* antiperovskite Rb3AuO: GGA-PBEsol cell volume per atom 33 Å³ per atom [measured: volume = 33.29 Å³/atom (diffraction)]
* In3 Pd2 [P-3m1]: GGA-PBEsol cell volume per atom 20 Å³ per atom
* RbO3Cl [R3m]: optB88-vdW cell volume per atom 17 Å³ per atom [measured: volume = 17.51 Å³/atom (diffraction)]
* Be4 Se3 Te1 [P-43m]: GGA-PBEsol cell volume per atom 18 Å³ per atom
* N1 Ta1 V1 [P4/nmm]: GGA-PBEsol cell volume per atom 11 Å³ per atom
* antifluorite Mg2Si: RPBE cell volume per atom 22 Å³ per atom [measured: volume = 21.34 Å³/atom (diffraction)]
* gamma-TiAl [P4/mmm]: vdW-DF-cx cell volume per atom 16 Å³ per atom
* fluorite-type PtGa2: r²SCAN cell volume per atom 17 Å³ per atom [measured: volume = 17.21 Å³/atom (diffraction)]
* orthorhombic OsB2: PET-OMAD-S (machine-learned potential) cell volume per atom 9 Å³ per atom [measured: volume = 9.18 Å³/atom (diffraction)]
* 1T-SnSSe, +3% biaxial strain in the (0001) plane: LDA cell volume per atom 23 Å³ per atom
* N2 Si1 Zn1 [P3m1], -1% biaxial strain in the (10-10) plane: PET-OMAD-S (machine-learned potential) cell volume per atom 10 Å³ per atom
* Ag [Fm-3m], at 15 GPa: EAM (force field) cell volume per atom 15 Å³ per atom [measured: Ag (Fm-3m) at ambient pressure: volume = 17.05 Å³/atom (293 K, diffraction)]